DFT results

Formula & Symmetry & System & experimental value & Functional & Remark & Result \\
\hline
Hf$_{2}$ZrS$_{4}$Se$_{2}$ & #12 & neutral Hf self-interstitial, cell size N$_{atoms}$ = 27 & - & PBE+D3(BJ) & - & computed max. energy gap near E$_{F}$ 0.214 eV; computed energy gap between occupied and unoccupied states 0.000 eV \\
Fe$_{2}$CoNiB$_{2}$ & #42 & (110) slab, film thickness 7.1 Å & - & PBE & - & computed E$_{g}$ 0.00 eV \\
W2MoGeSi5 & Cm & (010) surface, 9.1 Å film & - & r²SCAN & - & work function Φ 4.31 eV \\
Hf$_{5}$CN$_{4}$ & #87 & (110) slab, film thickness 20.4 Å & - & PBE & - & average nearest-neighbor distance ⟨d$_{NN}$⟩ 2.220 Å; slab thickness between the outermost nuclei 19.33 Å; minimum nearest-neighbour distance 2.068 Å \\
Sr6GaN5 & P63/mcm & C substituting for N (3-fold site), 1 in 10 & - & PBEsol & doubtful: it includes the strain energy of another functional's geometry & substitution energy 3.34 eV \\
HfTiSi$_{2}$ & #26 & vanadium-on-Ti substitution, 1/8 substitution & - & PBE & - & unit cell dimension a 3.713 Å; unit-cell parameter b 5.136 Å; c lattice constant 6.732 Å; mean dopant–neighbour distance over the 7 closest atoms 2.666 Å; ΔV/V (per-atom volumes) -0.626 % \\
δ-tungsten mononitride & #187 & neutral N vacancy defect, cell size N$_{atoms}$ = 36 & - & WC & - & DOS within ~0.4 eV of E$_{F}$ 0.472 states/eV per atom \\
Sn$_{3}$SiS$_{8}$ & #5 & - & - & revPBE & - & formation energy -0.36 eV/atom \\
zinc-blende CdTe & F-43m & - & hole mass 0.72 mₑ (of the heavy hole), shear modulus 14.2 GPa, Young's modulus 36.52 GPa (cubic), C11 53.5 GPa (cubic), C12 36.81 GPa (zincblende, 298 K), C44 19.9 GPa (cubic, single crystal) & PBEsol+D3(BJ) & - & m$_{h}$* (harmonic average over directions) 0.156 m0; Hill-averaged shear modulus G$_{H}$ 12.40 GPa; polycrystalline Young's modulus (Hill) 34.13 GPa; C$_{11}$ 55.50 GPa; C$_{12}$ 41.07 GPa; C$_{44}$ 17.82 GPa \\
PbCdSSe & #186 & (10$\bar{1}$0) slab, film thickness 3.6 Å & - & r²SCAN & - & surface energy σ 0.29 J/m² \\
Mg$_{5}$S$_{4}$Se & #160 & (11$\bar{2}$0) slab, film thickness 6.0 Å & - & HSE06 & - & computed direct band gap 3.912 eV \\
Pt2ZnAg & P4/mmm & neutral Zn-on-Pt antisite, 32-atom cell & - & PBE & - & DOS within ~0.4 eV of E$_{F}$ 0.388 states/eV per atom \\
WMo$_{2}$VS$_{8}$ & #44 & - & - & PBE+D3(BJ) & - & unit cell dimension a 3.149 Å; unit-cell parameter b 23.80 Å; c lattice constant 5.460 Å \\
SrHBr & P4/nmm & (100) surface, 8.4 Å film & - & PBEsol & - & ionization potential 5.24 eV \\
Rh$_{2}$CoNiTi$_{2}$Al$_{2}$ & #65 & - & - & r2SCAN+rVV10 & - & DOS within ~0.4 eV of E$_{F}$ 0.566 states/eV per atom; degree of spin polarisation around E$_{F}$ 23.21 % \\
Ni$_{2}$Ge (dinickel germanide) & #194 & (10$\bar{1}$0) slab, film thickness 10.3 Å & - & LDA & - & work function Φ 4.83 eV \\